Calculated properties

Ba₄Co₄Ge₃Si in #107; DFT-PBEsol; volume 26 Å³ per atom
Cl₆TiY in #225; DFT (LDA); volume 30 Å³ per atom
Se₂SnZn in #156, at 4 GPa; r2SCAN+D3(BJ); volume 25 Å³ per atom
HfMgNSn in #63; r2SCAN+rVV10; volume 21 Å³ per atom
gamma-trititanium pentoxide; DFT-PBEsol; volume 10 Å³ per atom [expt.: volume = 10.68 Å³/atom (300 K, diffraction)]
MoRu2Ni in P4/mmm, +1.6% uniaxial strain along [100]; DFT (r2SCAN); volume 13 Å³ per atom
Cu4Rh in I4/m; DFT (r2SCAN); volume 12 Å³ per atom
O₅Pr₂S₂Zr₂ in #139, +1.5% biaxial strain in the (001) plane; DFT-PBEsol; volume 17 Å³ per atom
CuZrF6 in P-1; DFT-PBEsol; volume 15 Å³ per atom
α-molybdenum(VI) oxide; rev-vdW-DF2; volume 13 Å³ per atom [expt.: volume = 12.68 Å³/atom (293 K, diffraction)]
Ge₅Sn in #8, at 2 GPa; GFN1-xTB (tight binding); volume 25 Å³ per atom
BaLaNiO₆Sb in #8, at 8 GPa; PET-OMat-S (machine-learned potential); volume 13 Å³ per atom